Calculated properties

| crystal | space group | system | functional | remark | result | expt. |
|---|---|---|---|---|---|---|
| rhombohedral Au₂AgSn₄ | R3̄m, rhombohedral | - | r2SCAN-L | doubtful: it includes the strain energy of another functional's geometry | formation energy from the elements -0.01 eV/atom | - |
| tetragonal GaAl₄As₄Sb | I4̄m2, tetragonal | - | r²SCAN | - | V/N 24.1 Å^3/atom | - |
| trigonal Hf₆FeTe₂ | P31m, trigonal | chlorine at the tellurium position, 1 of 6 replaced | vdW-DF3-opt2 | doubtful: it includes the strain energy of another functional's geometry | substitution energy 0.99 eV | - |
| orthorhombic Rb₂CuTaSe₄ (010) | Fddd, orthorhombic | 17.3 Å thick layer | GGA-PBEsol | - | surface energy 0.24 J/m2 | - |
| VRuCoSi3 | R3m | neutral Ru-on-Co antisite, 24-atom cell | r²SCAN | - | DOS near E_F (about ±0.4 eV) 0.567 states/eV per atom | - |
| CuAl3 | P-3m1 | In substituting for Al (site 5 of 7), 2.08% In | HSE06 | - | DOS near E_F (about ±0.4 eV) 0.312 states/eV per atom | - |
| YHfN2 | R-3m | - | SevenNet-0 (machine-learned potential) | - | V/N 13.0 Å^3/atom | - |
| orthorhombic BaCaSi (010) | Pnma, orthorhombic | 10.0 Å thick layer | HSE06 | - | computed bandgap energy 0.67 eV | - |
| orthorhombic KInS | Cmcm, orthorhombic | - | TM | doubtful: it includes the strain energy of another functional's geometry | formation energy from the elements -0.80 eV/atom | - |
| tetragonal IrCo₂Al (110) | P4/mmm, tetragonal | 5.5 Å thick layer | r2SCAN+rVV10 | - | computed bandgap energy 0.00 eV | - |
| cubic NbGe (001) | P2₁3, cubic | 10.2 Å thick layer | r²SCAN | - | DOS near E_F (about ±0.2 eV) 0.438 states/eV per atom | - |
| tetragonal NbAu₄Ag (110) | P4/mmm, tetragonal | 8.1 Å thick layer | r²SCAN | - | DOS near E_F (about ±0.2 eV) 0.544 states/eV per atom | - |
| Ba2MgAu | R3m | (11-20) surface, 4.7 Å film | GGA-PBEsol | doubtful | DOS near E_F (about ±0.2 eV) 0.947 states/eV per atom | - |
| hexagonal Ca₃AuIn₃Si₂ | P6̄2m, hexagonal | - | optB88-vdW | doubtful: it includes the strain energy of another functional's geometry | formation energy from the elements -0.55 eV/atom | - |
| monoclinic Sr₅N₂S₂ (010) | C2/m, monoclinic | 9.7 Å thick layer | HSE06 | - | computed lowest direct bandgap 1.541 eV | - |
| tetragonal Ti₃Au₅ (110) | P4/mmm, tetragonal | 9.6 Å thick layer | r²SCAN | doubtful | magnetic moment 0.34 μB per atom | - |
| orthorhombic Ta₈Pt (001) | Fmmm, orthorhombic | 20.5 Å thick layer | HSE03 | - | computed bandgap energy 0.00 eV | - |
| monoclinic Ba₂CaSnSe₄ | P2/m, monoclinic | bismuth at the tin position, 1 of 4 replaced | GGA-PBEsol | doubtful | substitution energy 1.07 eV | - |
| orthorhombic BeZnS₂ (110) | Pmn2₁, orthorhombic | 9.7 Å thick layer | SCAN | - | ionization potential 5.81 eV | - |
| delta′-Ti₂N | - | - | HSE06 | doubtful: it includes the strain energy of another functional's geometry | formation energy from the elements -1.41 eV/atom | Ti2N (P42/mnm): formation enthalpy = -397.4 kJ/mol (handbook value quoted as experimental) |
| 1T-HfSe₂ | - | antimony at the hafnium position, 1 of 9 replaced | MACE-MPA-0+D3(BJ) (machine-learned potential) | - | substitution energy 3.89 eV | - |
| PdNb2S6 | C2/m | - | LDA | - | DOS near E_F (about ±0.4 eV) 0.182 states/eV per atom | - |
| hexagonal Ti₅P₃ | P6₃/mcm, hexagonal | tantalum at the titanium position (5-fold site), 1 of 20 replaced | HSE06 | - | substitution energy 0.65 eV | - |
| orthorhombic Zr₃TiFe₂As₃ | Amm2, orthorhombic | - | HSE06 | - | computed bandgap energy 0.00 eV | - |